At the optB88-vdW level, LiO$_6$RbTa$_2$ [Pmm2] (-1% uniaxial strain parallel to [100]) shows a volume of 12.8 Å^3/atom.
According to DFT (PBEsol), La$_2$MoN$_4$V [P$\bar{6}$m2] ((0001) plane strained biaxially by +3%) has a volume of 12.5 Å^3/atom.
At the SevenNet-0 (machine-learned potential) level, HfN$_2$Zr [C2] shows a volume of 12.0 Å^3/atom.
At the MACE-MPA-0 (machine-learned potential) level, CaSrFeBiO6 [F-43m] (at 4 GPa) shows a volume of 13.3 Å^3/atom.
At the r2SCAN meta-GGA level, Al$_2$As$_2$GaP [Immm] (at a pressure of 2 GPa) shows a volume of 17.4 Å^3/atom.
According to DFT (PBEsol), Cl$_2$La$_2$P$_2$Sr [Cc] has a volume of 25.6 Å^3/atom.
At the PET-OMat-S (machine-learned potential) level, LiTl2Bi3Se6 [C2/m] (+0.75% biaxial strain in the (010) plane) shows a volume of 29.2 Å^3/atom.
According to PBE+D3(BJ), Cl$_8$HfZr [P2] has a volume of 27.7 Å^3/atom.
When unstrained HfO2 (P21/c) is measured, the volume is 11.53 Å³/atom (diffraction). At the PET-MAD-S 1.6 (machine-learned potential) level, ferroelectric orthorhombic hafnium(IV) oxide ((001) plane strained biaxially by +1%) shows a volume of 11.3 Å^3/atom.
According to MACE-MPA-0 (machine-learned potential), Al$_4$CoNiRu$_2$ [Cmmm] ((001) plane strained biaxially by -1%) has a volume of 12.6 Å^3/atom.
At the DFT (PBEsol) level, Au$_2$Hf [I4/mmm] shows a volume of 17.9 Å^3/atom.
According to PET-OMat-S (machine-learned potential), Hf$_3$N$_4$Zr [Imm2] (+2% uniaxial strain parallel to [010]) has a volume of 12.0 Å^3/atom.
According to DFT (PBEsol), Br$_4$Cd$_3$F$_2$ [I4/mmm] ((001) plane strained biaxially by +2.4%) has a volume of 30.8 Å^3/atom.
At the rev-vdW-DF2 level, CdPbAsCl [P3m1] (at 4.5 GPa) shows a volume of 24.2 Å^3/atom.
Experiment gives MgTl (Pm-3m) a volume of 23.88 Å³/atom (diffraction). At the DFT (PBEsol) level, B2 MgTl [Pm$\bar{3}$m] shows a volume of 23.6 Å^3/atom.
At the DFT-LDA level, AlCo$_2$Mo [Cmmm] shows a volume of 11.8 Å^3/atom.
At the r2SCAN meta-GGA level, Zn4SeTe3 [I-42m] shows a volume of 27.0 Å^3/atom.
According to DFT (PBE), C$_2$K$_2$Pt [P$\bar{3}$m1] ((0001) plane strained biaxially by -2%) has a volume of 23.4 Å^3/atom.
According to PBE+U, Gd2NiAl3 [P63/mmc] has a volume of 19.4 Å^3/atom.
At the DFT (PBEsol) level, O$_6$Pb$_2$RuTa [P4/mmm] shows a volume of 12.7 Å^3/atom.
At the PET-OMAD-S (machine-learned potential) level, AsO$_6$PbSb [P312] ((0001) plane strained biaxially by +1.2%) shows a volume of 14.0 Å^3/atom.
At the RPBE level, NbW$_7$ [C2/m] shows a volume of 16.4 Å^3/atom.
According to PET-OMat-S (machine-learned potential), CoCuTa [Imma] has a volume of 13.2 Å^3/atom.
As measured, CaO (Fm-3m) at ambient pressure has a volume of 13.94 Å³/atom (298 K, diffraction). At the PBE+D3(BJ) level, rock-salt burnt lime [Fm$\bar{3}$m] (at a pressure of 6 GPa) shows a volume of 13.1 Å^3/atom.
According to PET-OMat-S (machine-learned potential), B$_2$CaCrO$_6$ [R$\bar{3}$] has a volume of 10.5 Å^3/atom.
According to PET-OMat-S (machine-learned potential), C$_2$Co$_3$Mg$_2$Ni$_3$ [P4mm] has a volume of 10.9 Å^3/atom.
In experiments on RuSe2 (Pa-3), the volume is 17.42 Å³/atom (diffraction). At the PET-MAD-S 1.6 (machine-learned potential) level, ruthenium diselenide (RuSe$_2$) [Pnnm] shows a volume of 18.4 Å^3/atom.
Experiment gives ZrN (Fm-3m) a volume of 11.99 Å³/atom (diffraction). According to DFT (PBE), rock-salt zirconium(III) nitride [Fm$\bar{3}$m] has a volume of 12.2 Å^3/atom.
According to DFT (PBEsol), O$_9$SrTa$_2$Y$_2$ [I4/mmm] (at a pressure of 4 GPa) has a volume of 12.9 Å^3/atom.
According to PBE+D3(BJ), Sb4Se3Te3 [Pm] has a volume of 29.3 Å^3/atom.
As measured, CdF2 (Fm-3m) has a volume of 13.03 Å³/atom (diffraction). At the DFT (PBEsol) level, fluorite cadmium difluoride [Fm$\bar{3}$m] shows a volume of 13.2 Å^3/atom.
When Bi2Se3 (Pnma) is measured, the volume is 28.11 Å³/atom (diffraction). At the MACE-MPA-0+D3(BJ) (machine-learned potential) level, Bi2Se3 [Pnma] shows a volume of 27.9 Å^3/atom.